Within rVV10, As2Se3 (arsenic triselenide) (No. 164) (+1.6% biaxial strain in the (0001) plane) is found to have a lowest optical phonon at the zone centre (negative if imaginary) of -33.58 cm⁻¹.
Within PBEsol, O8Si3Ti (No. 12) is found to have a volume of 8.5 Å³/atom.
Within PBEsol, tetragonal scheelite bismuth vanadate (No. 88) (+1.5% biaxial strain in the (110) plane) is found to have a volume of 12.8 Å³/atom. As measured, unstrained BiVO4 (Pbcn) has a volume of 13.51 Å³/atom (diffraction).
ordered Cs0.5Rb0.5CaSb (No. 99) was studied in v2-sregTM (remark: doubtful), where its electron effective mass equals 0.26 m_e.